First-principles data

dwornikite (NiSO4·H2O) by r2SCANh → bulk modulus B 69 GPa; vs observed: bulk modulus 60 GPa (monoclinic kieserite type (alpha), high-pressure crystallography)
C11b MoSi2 by PBE0 → atomic volume 13.2 A^3/atom; vs observed: volume 13.42 Å³/atom (diffraction)
YAg2 in I4/mmm by vdW-DF2 → E_f -0.39 eV per atom; vs observed: formation enthalpy -79.8 kJ/mol (high-temperature direct synthesis calorimetry)
L12 PtCu3 by HSE06, corrected for spin-orbit coupling → E_f -0.17 eV per atom; vs observed: formation enthalpy -43.19 kJ/mol, or -0.1119 eV/atom (powder, direct synthesis calorimetry)